DFT results

At the PBEsol level, zinc-blende cadmium selenide (F-43m, #216) shows a shear modulus (Hill average) of 15.62 GPa, a Young's modulus (Hill average) of 42.63 GPa, an elastic constant C11 of 64.63 GPa, an elastic constant C12 of 46.61 GPa, an elastic constant C44 of 22.57 GPa and a Poisson's ratio (Hill average) of 0.365. In the lab, CdSe (F-43m) shows a Young's modulus of 53 GPa (film, on GaSb (211)B substrate, nanoindentation). In the lab, CdSe (P63mc) shows a shear modulus of 15.29 GPa (polycrystal, 295 K, from pulse-echo speeds of sound) and a Poisson's ratio of 0.38 (polycrystal, 295 K, from pulse-echo speeds of sound).

At the MACE-MPA-0+D3(BJ) (machine-learned potential) level, Bi4SSeTe4 (C2/m, #12) shows a shear modulus (Hill average) of 18.73 GPa and a Young's modulus (Hill average) of 47.91 GPa.